DFT results

hexagonal Laves phase WBe2 by r²SCAN => calculated band gap 0.00 eV
monoclinic ZnSb2F8 [P21/c, No. 14] by HSE => calculated band gap 5.66 eV
monoclinic LaAsP4 [P21/m, No. 11] by HSE => calculated band gap 0.62 eV
rhombohedral Pd6Te [R-3m, No. 166] by r²SCAN => calculated band gap 0.00 eV
skutterudite CeRu4As12 by HSE => calculated band gap 0.00 eV [experimental value: optical gap 0.1 eV (filled skutterudite, optical)]
monoclinic ordered Sr0.2Ca0.8O [C2/m, No. 12] by HSE => calculated band gap 5.17 eV
tetragonal HfSnO4 [I41/amd, No. 141] by r²SCAN => calculated band gap 3.15 eV
hexagonal FeAl6Ge2 [P-62m, No. 189] by r²SCAN => calculated band gap 0.00 eV
orthorhombic Y4O4S3 [Amm2, No. 38] by DD-r2SCANH with spin-orbit coupling => calculated band gap 3.58 eV
triclinic Cu2ZnSiTeSe3 [P1, No. 1] by HSE => calculated band gap 1.79 eV
anatase TiO2 [I41/amd] by r2SCANh => calculated band gap 3.40 eV [experimental value: band gap 3.2 eV (anatase)]
orthorhombic Tm3Pt [Pnma, No. 62] by r²SCAN (remark: 4f levels left out) => calculated band gap 0.00 eV
orthorhombic germanium monosulfide [Cmcm, No. 63] by HSE => calculated band gap 0.58 eV [experimental value: GeS (Pnma): band gap 1.65 eV]
Cr3Si-type Ti3Hg by r²SCAN => calculated band gap 0.00 eV
orthorhombic ordered Cs0.6Na0.4I [Immm, No. 71] by r2SCAN+rVV10 => calculated band gap 4.29 eV
Sr2Al6O11 [Pnnm] by HSE => calculated band gap 5.99 eV
tetragonal LaBiSe [P4/nmm, No. 129] by r²SCAN => calculated band gap 0.00 eV
tetragonal RbLaSi(CN2)4 [I-4, No. 82] by DD-r2SCANH with spin-orbit coupling => calculated band gap 7.39 eV
CuAu-ordered In0.5Ga0.5P by B3LYP => calculated band gap 1.66 eV [experimental value: In0.5Ga0.5P (alloy, F-43m): band gap 1.9 eV (298 K, direct, random alloy (disordered Ga/In))]
orthorhombic Al2GeO5 [Pnnm, No. 58] by HSE => calculated band gap 5.74 eV
rhombohedral TaSe [R-3m, No. 166] by r2SCAN+rVV10 => calculated band gap 0.00 eV
NaInGeSe4 [I-4] by r²SCAN => calculated band gap 2.24 eV
rhombohedral ordered Hg0.2Cd0.8S [R3m, No. 160] by evGW0 => calculated band gap 1.73 eV
Ca2B [R-3m], no spin by r²SCAN => calculated band gap 0.00 eV